* Fe3CoAl4 (P4/mmm, no. 123): WC net magnetic moment μ 0.23 μB per atom
* CuCrTe2 (Cm, no. 8): DFT-LDA (remark: not the ground state) net magnetic moment μ 0.00 μB per atom
* CrIBr2 (C2, no. 5), spins alternating (100) planes: rVV10 net magnetic moment μ 0.00 μB per atom
* CdMnSe2 (Cm), +1.6% biaxial strain in the (001) plane, other dimensions held: DFT-LDA net magnetic moment μ 0.00 μB per atom
* Li3CrO8 (I-42m, no. 121): RS-DDH net magnetic moment μ 0.08 μB per atom
* K2Li2RhO4 (C2/m, no. 12): GGA-PBEsol net magnetic moment μ 0.11 μB per atom
* Na2HgMnCl6 (R3, no. 146): rMS-RPBEl net magnetic moment μ 0.50 μB per atom
* VSn2S3Te2Se (Cm), on the lattice of TaSn2S3Te2Se: rev-vdW-DF2 net magnetic moment μ 0.08 μB per atom
* VMnCoPd (Pmmm, no. 47): GGA-PBEsol (remark: doubtful) net magnetic moment μ 0.47 μB per atom
* La2NiO4 (I4/mmm): r2SCAN meta-GGA net magnetic moment μ 0.00 μB per atom
* CoCu2 (P-3m1, no. 164), +3% biaxial strain in the (0001) plane, other dimensions held: mBEEF (remark: doubtful: the run may have ended in a false, metastable or unconverged electronic or spin state) net magnetic moment μ 0.58 μB per atom
* Mn2SiGe (P21), +1.6% biaxial strain in the (001) plane, other dimensions held: HSE06 hybrid DFT net magnetic moment μ 1.25 μB per atom; vs experiment: unstrained MnSi0.5Ge0.5 (alloy, B20 cubic chiral, P213): saturation moment per atom 0.5 μB (high-field magnetization)
* CrMnF6 (R-3, no. 148), on the lattice of CrNiF6: HSE06 hybrid DFT net magnetic moment μ 0.12 μB per atom
* CoRh2Pd2 (I4/mmm): optPBE-vdW net magnetic moment μ 0.62 μB per atom
* Ba2MnTeO6 (I4/mmm): r2SCAN meta-GGA (remark: not the ground state) net magnetic moment μ 0.50 μB per atom
* RhAgP2O8 (C2/m), +3% biaxial strain in the (001) plane, other dimensions held: HSE06 hybrid DFT net magnetic moment μ 0.00 μB per atom